How well do first-principles methods describe NiAs-type PtSb?

Formation energy. Calculations give -0.412 eV/atom with DFT (PBEsol), -0.466 eV/atom with SevenNet-0 (machine-learned potential), -0.402 eV/atom with PET-OMAD-S (machine-learned potential), -0.538 eV/atom with hybrid DFT (HSE06), -0.438 eV/atom with MACE-MPA-0 (machine-learned potential), -0.414 eV/atom with RPA@r2SCAN, -0.41 eV/atom with TM, -0.41 eV/atom with the RPA on formation and cohesion (on PBEsol's orbitals), -0.385 eV/atom with r2SCAN+SOC, -0.41 eV/atom with the RPA on formation and cohesion (on PBE's orbitals), -0.413 eV/atom with DFT (PBE), -0.423 eV/atom with AM05, -0.427 eV/atom with PET-MAD-S 1.6 (machine-learned potential) and -0.429 eV/atom with DFT (r2SCAN). In the lab it is -105 kJ/mol, or -0.545 eV/atom (formation enthalpy, 298.15 K, direct synthesis calorimetry).

Lattice constant a. Calculations give 4.222 Å with DFT (PBE), 4.176 Å with DFT (r2SCAN) and 4.172 Å with DFT (PBEsol). Experiment gives 4.13 Å (NiAs type) and 4.138 Å (NiAs type).

Volume. Calculations give 21.89 Å³/atom with LAK, 21.43 Å³/atom with r2SCAN-L, 21.47 Å³/atom with MACE-MPA-0 (machine-learned potential), 20.46 Å³/atom with DFT (LDA), 21.66 Å³/atom with optB88-vdW, 20.61 Å³/atom with hybrid DFT (HSE06), 20.9 Å³/atom with DFT (r2SCAN), 21.41 Å³/atom with DFT (PBE), 20.58 Å³/atom with DFT (PBEsol), 20.71 Å³/atom with the RPA on the volume (on r2SCAN's orbitals), 21.36 Å³/atom with PET-OMat-S (machine-learned potential), 20.46 Å³/atom with AM05, 20.91 Å³/atom with PET-MAD-S 1.6 (machine-learned potential) and 20.38 Å³/atom with TM. In the lab it is 20.10 Å³/atom (diffraction) and 20.20 Å³/atom (diffraction).

Band gap. Calculations give 0.00 eV with LAK, 0.00 eV with DFT (PBE), 0.00 eV with LDA (VWN), 0.00 eV with WC, 0.00 eV with revTPSS, 0.00 eV with r2SCAN+rVV10, 0.00 eV with r2SCAN+SOC, 0.00 eV with SCAN, 0.00 eV with DFT (LDA), 0.00 eV with DFT (r2SCAN), 0.00 eV with r2SCAN-L, 0.00 eV with PBEsol+SOC, 0.00 eV with hybrid DFT (HSE06) and 0.00 eV with DFT (PBEsol). Measurements give 0 eV (B8_1, a metal, no gap).

Superconducting temperature. Calculations give 1.3 K with isotropic Eliashberg theory in PBEsol, 1.7 K with PBEsol+SOC, by McMillan's formula, 1.9 K with DFT (r2SCAN), 2.1 K with r2SCAN, by McMillan's formula, 1.5 K with PBEsol+SOC, 1.6 K with anisotropic Eliashberg theory in PBEsol, 1.8 K with PBEsol+SOC, by Allen and Dynes formula and 2.2 K with r2SCAN, by Allen and Dynes formula. In the lab it is 2.1 K (B8_1).

Lattice constant c. Calculations give 5.518 Å with DFT (r2SCAN), 5.543 Å with DFT (PBE) and 5.462 Å with DFT (PBEsol). Measurements give 5.483 Å (NiAs type) and 5.472 Å (NiAs type).